{"compound": "Ca3Au4Ge2", "space_group": "C2/m, #12", "system": "V_Au^{0} center (9-fold site), 36 atoms per supercell", "method": "PBEsol", "density of states within about 0.4 eV of the Fermi level [states/eV per atom]": 0.444}
{"compound": "TaMo", "space_group": "P4/nmm", "system": "neutral Mo vacancy (14-fold site), 32-atom cell, Ta-rich", "method": "HSE06", "remark": "doubtful: it includes the strain energy of another functional's geometry", "formation energy [eV]": 4.07}
{"compound": "(100)-oriented Al3PAs2 surface", "space_group": "I-4m2, #119", "system": "film thickness 7.9 Å", "method": "HSE06", "electron affinity [eV]": 4.14}
{"compound": "TiSn2TaS8", "system": "atomically thin sheet", "method": "LDA", "density of states within about 0.4 eV of the Fermi level [states/eV per atom]": 0.246}
{"compound": "AgCNS", "space_group": "Pnnm", "system": "Ge substituting for N, 1 in 8", "method": "PBEsol", "theoretical widest gap near the Fermi level [eV]": 1.294, "theoretical gap between filled and empty levels [eV]": 0.193, "measured": "AgCNS (C2/c): band gap = 3.4 eV (powder, nanostructure, diffuse reflectance)"}
{"compound": "La3Ni3Au3Sn5Sb", "space_group": "P2, #3", "system": "distant pair", "method": "SCAN+rVV10", "density of states within about 0.4 eV of the Fermi level [states/eV per atom]": 0.392}
{"compound": "NiAg2Cu4", "space_group": "I4mm, #107", "method": "r2SCAN", "formation energy [eV per atom]": 0.08}
{"compound": "Ta5Nb2Co6", "space_group": "R-3m", "system": "(10-11) surface, 4.2 Å film", "method": "r²SCAN+rVV10", "net magnetic moment [μB per atom]": 0.47}
{"compound": "O3-cobalt dioxide", "system": "atomically thin sheet, number of layers: 4", "method": "HSE06+D3(BJ)", "remark": "doubtful", "theoretical band gap [eV]": 2.44}
{"compound": "Ag", "space_group": "Fm-3m", "system": "(311) surface, 4.9 Å film", "method": "r2SCAN", "surface energy [J/m²]": 1.05, "measured": "Ag (Fm-3m): mean surface energy = 1.14 J/m² (crystal-vapour)"}
{"compound": "(010)-oriented Ag2SnSe3 surface", "space_group": "Cmc21, #36", "system": "film thickness 7.3 Å", "method": "r2SCAN", "theoretical band gap [eV]": 1.03, "measured": "bulk Ag2SnSe3 (phase not stated): band gap = 0.81 eV (293 K, photoelectric gap, photoconductivity)"}
{"compound": "Ti8Al2C3N3", "space_group": "P3m1, #156", "system": "O_N center (site 2 of 3), doped with 11.1% oxygen", "method": "r2SCAN", "lattice constant a [Å]": 3.025, "lattice constant c [Å]": 23.52, "mean distance from the doped site to its 6 nearest neighbours [Å]": 2.205, "change in volume per atom [%]": 0.045}
{"compound": "InSn2", "system": "(001)-oriented film, thickness of about 7 Å, with substitution of the outermost Sn by Pb", "method": "r2SCAN", "remark": "doubtful", "density of states within about 0.2 eV of the Fermi level [states/eV per atom]": 0.536}
{"compound": "IrIn3", "space_group": "P42/mnm, #136", "system": "Al_In center (8-fold site), on 1 of 24 sublattice sites", "method": "BEEF-vdW", "density of states within about 0.4 eV of the Fermi level [states/eV per atom]": 0.300}
{"compound": "orthorhombic MgSiN2", "space_group": "Pna21", "system": "Na substituting for Mg, 1 in 8", "method": "LDA+U", "remark": "doubtful: the moment doesn't fit the electron count, so bands are partly filled on this k-mesh", "net spin moment of the cell [μB]": 0.850, "largest spin moment on one atom [μB]": 0.184}
{"compound": "BaPd2Ge", "space_group": "P63/mmc, #194", "method": "PET-OMat-S (machine-learned potential)", "volume [Å³ per atom]": 24.2}